Simulation summary

Within PBE0@PBE, the (110) surface of BN (F-43m) (6.4 Å film) is found to have a theoretical smallest direct gap of 4.757 eV. In the lab, BN (hexagonal (h-BN), P63/mmc) shows a smallest direct gap of 6.4 eV (film, 300 K, photocurrent spectroscopy).
a (0001)-oriented trigonal SnO2 surface (P3221, #154) (d_slab = 10.6 Å) was studied in HSE06@PBE, where its theoretical smallest direct gap equals 3.310 eV. Experiment gives bulk SnO2 (rutile, P42/mnm) a band gap of 3.7 eV.
Within PBE, a (110)-oriented BC8 Si surface (H-capped slab of thickness 9.4 Å) is found to have a theoretical smallest direct gap of 0.522 eV. Measurements on bulk Si (Ia-3) find a band gap of 0.03 eV (far-infrared transmission).
Within PBEsol, the (010) surface of Ta2O5 (Pmmn) (6.5 Å film) is found to have a theoretical smallest direct gap of 2.962 eV. In the lab, bulk Ta2O5 (Amm2) shows a band gap of 4.0 eV (powder, diffuse reflectance).
A sheet of rhombohedral Bi2Te2Se (R3m, #160) (number of layers: 2) was studied in LDA, where its theoretical smallest direct gap equals 0.524 eV. Measurements on bulk Bi2Te2Se (R-3m) find a band gap of 0.3 eV.
A sheet of rhombohedral InS (R3m, #160) (number of layers: 4) was studied in HSE06@PBE, where its theoretical smallest direct gap equals 1.683 eV. Experiment gives bulk InS (orthorhombic, Pnnm) a smallest direct gap of 2.58 eV (single crystal, 10 K, optical absorption).
Within r2SCAN+rVV10, a sheet of rhombohedral B2CSe (R3m, #160) (number of layers: 4) (remark: doubtful: the gap is so narrow that the bands may be crossed or inverted) is found to have a theoretical smallest direct gap of 2.741 eV.
The (010) surface of GeSi3O8 (Immm) (9.0 Å film) was studied in HSE06@PBE, where its theoretical smallest direct gap equals 5.012 eV.